Calculated properties

crystal & space group & system & experiment & theory & remark & result \\
\hline
MnAl$_2$Te$_4$ & No. 121 & - & - & PBEsol & - & hole mass (harmonic mean over directions) 0.702 m_e; largest spin moment on one atom 4.120 μB \\
AuCuSn$_2$ & No. 164 & - & - & PBE & - & density of states within about 0.2 eV of the Fermi level 0.325 states/eV per atom; mean Fermi velocity 11.53 10⁵ m/s \\
CsCl-type TiRu & - & - & volume 14.42 Å³/atom (diffraction) & SevenNet-l3i5 (machine-learned potential) & - & volume 14.7 Å³/atom \\
PdNiGe$_2$ & No. 31 & +0.75% biaxial strain in the (001) plane & - & PBEsol & - & volume 14.6 Å³/atom \\
Ru$_2$WNbO$_8$ & P2/m, no. 10 & ε$_{biax}$ = +0.8% in the (100) plane & - & PBE & - & volume 11.3 Å³/atom \\
TiHfO$_4$ & No. 51 & - & - & TPSS & - & calculated smallest direct gap 3.825 eV \\
CoNi4Si10 & C2/m & - & - & PBEsol & - & lattice constant a 12.59 Å; lattice constant b 3.802 Å; lattice constant c 9.275 Å; density 4.953 g/cm³; mean distance to the nearest neighbour 2.308 Å; β of the conventional cell 119.8 ° \\
marcasite-type FeP$_2$ & No. 58 & +1.5% biaxial strain in the (001) plane & - & PBEsol & without LO-TO splitting & highest zone-center phonon 472 cm-1 \\
CoZn & No. 187 & +2.25% biaxial strain in the (0001) plane & - & PBEsol & - & magnetic moment 0.63 μB/atom \\
Cs$_2$HfI$_6$ & No. 225 & +2% biaxial strain in the (110) plane & - & PBEsol & without LO-TO splitting & highest zone-center phonon 152 cm-1 \\
Mg$_3$SbBi & No. 156 & +0.8% biaxial strain in the (0001) plane & - & PBEsol & - & calculated band gap 0.00 eV \\
Au & - & at 2 GPa & Au (Fm-3m) at ambient pressure: band gap 0 eV (a metal, no gap) & revPBE & - & calculated band gap 0.00 eV \\
GeSi$_3$O$_8$ & No. 12 & - & - & PBEsol & - & volume 8.2 Å³/atom \\
AlN & F-43m & - & AlN (F-43m): highest zone-centre phonon 646 cm⁻¹ (film, infrared spectroscopic ellipsometry) & vdW-DF-C09 & without LO-TO splitting & highest zone-center phonon 651 cm-1 \\
MnFe$_4$Co$_5$ & No. 10 & - & - & r²SCAN+rVV10 & doubtful: it includes the strain energy of another functional's geometry & formation energy 0.13 eV/atom \\
Al3P5N8 & Pmm2 & - & - & LAK & doubtful: it includes the strain energy of another functional's geometry & formation energy 0.14 eV/atom \\
Mo$_3$NiC$_2$ & No. 194 & - & - & PBE & - & formation energy 0.12 eV/atom \\
Zn3InGaO6 & R3m & +2.4% biaxial strain in the (0001) plane & - & LDA & - & hole mass (harmonic mean over directions) 1.055 m_e; energy relative to the unstrained cell 10.81 meV/atom; mean in-plane stress, positive in tension 6.040 GPa \\
InGa$_3$Te$_4$ & No. 156 & +1% biaxial strain in the (0001) plane & - & LDA & - & energy relative to the unstrained cell 1.621 meV/atom; mean in-plane stress, positive in tension 0.817 GPa \\
Ruddlesden-Popper Ba$_2$SnO$_4$ & No. 139 & - & - & PBEsol & - & lowest optical phonon at the zone centre (negative if imaginary) 86.31 cm⁻¹; mean electronic relative permittivity 4.373; long-wavelength refractive index (mean over directions) 2.091; birefringence (extraordinary less ordinary index) 0.039 \\
Cu$_2$Cd & No. 194 & +2% uniaxial strain along [11-20] & - & PBE & - & density of states within about 0.4 eV of the Fermi level 0.347 states/eV per atom \\
CoCuSbP & P3m1 & +2% biaxial strain in the (11-20) plane, other dimensions held & - & RPBE & - & density of states within about 0.2 eV of the Fermi level 0.569 states/eV per atom; mean Fermi velocity 4.610 10⁵ m/s; energy relative to the unstrained cell 7.998 meV/atom; mean in-plane stress, positive in tension 3.640 GPa \\
cadmoselite (CdSe) & - & +2.4% biaxial strain in the (0001) plane & unstrained CdSe (P63mc): hole mass 0.6 m_e & PBE+D3(BJ) & - & hole mass (harmonic mean over directions) 0.166 m_e; energy relative to the unstrained cell 7.654 meV/atom; mean in-plane stress, positive in tension 1.834 GPa \\
MoNbN$_2$ & No. 123 & - & - & LAK & - & density of states within about 0.2 eV of the Fermi level 0.565 states/eV per atom \\